First-principles data

At the revPBE level, SnTiReTe6 in Cm (remark: doubtful: it includes the strain energy of another functional's geometry) shows a formation enthalpy of -0.2 eV per atom. According to r²SCAN, 33R-silicon carbide in R3m (+3% uniaxial deformation along [11$\bar{2}$0], cell otherwise fixed) has a hole eff. mass (directional harmonic avg.) of 0.553 mₑ, an elastic strain energy of 14.29 meV/atom and a tension-positive uniaxial stress of 14.47 GPa. As measured, unstrained SiC (α, hexagonal, P63mc) has a hole mass of 1 m_e. At the LDA (VWN) level, TiSi (titanium monosilicide) in Cmmm (+1.6% [001] uniaxial strain) shows a N(E) within ~0.2 eV of E$_F$ of 0.562 states/eV per atom. At the SevenNet-l3i5 (machine-learned potential) level, Li$_2$SrTaNbO$_7$ in Cmcm shows a formation enthalpy of -2.7 eV per atom. At the GGA-PBE level, cubic barium titanate in Pm$\bar{3}$m (-4.5% equibiaxial strain in (110), other strain components zero) (remark: doubtful) shows a hole eff. mass (directional harmonic avg.) of 1.082 mₑ. At the MEAM (force field) level, MoPt2-type VNi$_2$ (biaxial ε$_∥$ = -0.75%, (010) plane) (remark: doubtful: it relaxed to a cell whose proportions differ from the given one's by over 8%) shows a cell volume per atom of 12 A^3/atom. When unstrained VNi2 (Immm) is measured, the volume is 11.57 Å³/atom (diffraction). According to PBE0@PBE, K4PtPdF12 in R-3m has a computed E$_g$ of 4.5 eV. At the revPBE level, YScGaN$_3$ in I4mm shows an electron band mass of 0.16 mₑ. According to GGA-PBEsol, ordered Hg$_{0.8}$Zn$_{0.2}$Te in R3m has a formation enthalpy of -0.2 eV per atom. At the GGA-PBE level, marshite (copper(I) iodide) shows a computed lowest direct band-gap energy E$_{dir}$ of 1.099 eV. In experiments on it, the band gap is 3.0 eV. At the GGA-PBEsol level, B2 titanium aluminide in Pm$\bar{3}$m shows a theoretical density of 3.956 g/cc, an average nearest-neighbor distance ⟨d$_{NN}$⟩ of 2.733 Å, an a of 3.155 Å and an average Ti-site bond length (8 nearest neighbors) of 2.733 Å. Measurements on TiAl (P4/mmm) find a density of 3.9 g/cm³. According to r²SCAN, an atomically thin sheet of NbWS$_4$ (under an in-plane biaxial strain of +2.4%) has a min. optical phonon freq. at Γ (imag. as negative) of 130.7 cm^-1. At the SevenNet-l3i5 (machine-learned potential) level, Ru2PtAgAl in #107 shows an elastic stiffness c44 of 65.86 GPa. According to GGA-PBE, LaTiAl$_2$O$_6$ in R32 has a formation enthalpy of -2.9 eV per atom. At the vdW-DF-C09 level, ordered Sc$_{0.75}$In$_{0.25}$N in I4/mmm (biaxial ε$_∥$ = +2%, (001) plane) shows a computed lowest direct band-gap energy E$_{dir}$ of 0.597 eV. At the GGA-PBE level, Li$_2$PdSe$_2$ in Immm (remark: doubtful) shows an orientationally averaged electronic relative permittivity ε$_r$,∞ of 9.371 and a static refractive index n(0) averaged over directions of 3.061. At the GW (G0W0@PBE) level, ZnSiN2 in R3m (+1% biaxial strain in the (0001) plane) shows a computed E$_g$ of 1.7 eV. According to GGA-PBEsol, ordered Ta$_{0.5}$Nb$_{0.5}$Ru in P4/mmm (biaxial ε$_∥$ = +2.25%, (001) plane) has a cell volume per atom of 16 A^3/atom. At the SevenNet-l3i5 (machine-learned potential) level, La2Mn2O7 in Fd-3m (on the lattice of Y2Mn2O7) shows a G$_H$ of 73.89 GPa, an isotropic Young's modulus in the Voigt–Reuss–Hill (VRH) scheme of 203.3 GPa, an elastic stiffness c11 of 350.2 GPa, an elastic stiffness c12 of 232.7 GPa, an elastic stiffness c44 of 86.15 GPa and a VRH Poisson's ratio of 0.375. At the GGA-PBE level, WO$_2$ (tungsten dioxide) in P2$_1$/c shows a cell volume per atom of 10 A^3/atom. As measured, it has a volume of 11.09 Å³/atom (diffraction). At the SevenNet-0 (machine-learned potential) level, CuZnO$_2$ in F$\bar{4}$3m shows a formation enthalpy of -0.9 eV per atom. At the GGA-PBEsol level, HfWZr$_2$Si$_4$ in Pm (-3% [010] uniaxial strain) shows a N(E) within ~0.2 eV of E$_F$ of 0.446 states/eV per atom, an elastic strain energy of 7.226 meV/atom and a tension-positive uniaxial stress of -4.935 GPa. At the GGA-PBE level, ordered Zr$_{0.5}$Ti$_{0.5}$O$_2$ in I$\bar{4}$m2 (biaxial ε$_∥$ = +2%, (001) plane) shows a min. optical phonon freq. at Γ (imag. as negative) of -237.3 cm^-1 and an orientationally averaged electronic relative permittivity ε$_r$,∞ of 5.606. At the r²SCAN level, Mg$_2$NiNb$_2$O$_8$ in C2/c shows a highest spin moment of any atom of 1.690 μB. At the GGA-PBE level, HfRuPtSi2 in I-4m2 shows a N(E) within ~0.2 eV of E$_F$ of 0.365 states/eV per atom, a G$_H$ of 86.48 GPa, an isotropic Young's modulus in the Voigt–Reuss–Hill (VRH) scheme of 226.6 GPa, an elastic stiffness c11 of 303.0 GPa, an elastic stiffness c12 of 151.9 GPa and an elastic stiffness c13 of 132.7 GPa. According to MACE-MPA-0 (machine-learned potential), PbSnSSe in P4/mmm has a min. optical phonon freq. at Γ (imag. as negative) of -121.2 cm^-1. At the GGA-PBE level, W3H8 in Cmmm shows a theoretical density of 10.17 g/cc, an average nearest-neighbor distance ⟨d$_{NN}$⟩ of 1.788 Å, an a of 5.404 Å, a unit cell dimension b of 9.773 Å, a c-axis lattice parameter of 3.460 Å and a mean distance between the H site and its first-shell neighbors of 1.811 Å. At the r²SCAN level, cubic strontium hafnate shows a G$_H$ of 109.8 GPa, an isotropic Young's modulus in the Voigt–Reuss–Hill (VRH) scheme of 273.8 GPa, an elastic stiffness c11 of 376.5 GPa, an elastic stiffness c12 of 81.84 GPa and an elastic stiffness c44 of 90.07 GPa. Measurements on SrHfO3 (orthorhombic perovskite, Pnma) find a shear modulus of 87.9 GPa (ceramic, 298 K, 91% dense, ultrasonic pulse-echo) and a Young's modulus of 220 GPa (ceramic, 298 K, 91% dense, ultrasonic pulse-echo). At the PET-OMAD-S (machine-learned potential) level, IrSb$_3$ (iridium triantimonide) in Im$\bar{3}$ (fixed CoSb$_3$ cell) shows a polycrystalline longitudinal sound velocity of 4.979 km/s, a polycrystalline transverse sound velocity of 2.575 km/s and a Debye temperature from elastic wave velocities of 303.1 K. Measurements on unstrained IrSb3 (skutterudite, Im-3) find a longitudinal speed of sound of 4.675 km/s (298 K, ultrasonic), a transverse speed of sound of 2717 m/s (298 K, ultrasonic) and a Debye temperature of 303 K. According to GGA-PBE, Ni$_4$MgGe in P$\bar{6}$m2 (remark: doubtful: it includes the strain energy of another functional's geometry) has a formation enthalpy of -0.1 eV per atom. At the GGA-PBEsol level, CdZn$_2$O$_3$ in P6$_3$mc (remark: without LO-TO splitting) shows an ω$_{max}$(Γ) of 559 cm^-1. At the GGA-PBEsol level, ordered W$_{0.25}$Mo$_{0.75}$O$_3$ in Pm (biaxial ε$_∥$ = -2.4%, (001) plane) shows a computed E$_g$ of 0.9 eV.